Computed values

With r²SCAN, we obtain for IrSbS in Pca21 a volume per atom of 19 Å³/atom. In the lab, it shows a volume of 18.23 Å³/atom (diffraction). With r²SCAN, we obtain for barium metatitanate (BaTiO3) in P4/mbm a volume per atom of 13 Å³/atom. In experiments on BaTiO3 (R3m), the volume is 12.83 Å³/atom (diffraction). Calculations on ZrZnIn2 in P4/mmm with GGA-PBEsol yield a volume per atom of 19 Å³/atom. Calculations on Ta2CTe2 in P-3m1 with r²SCAN+rVV10 yield a volume per atom of 20 Å³/atom.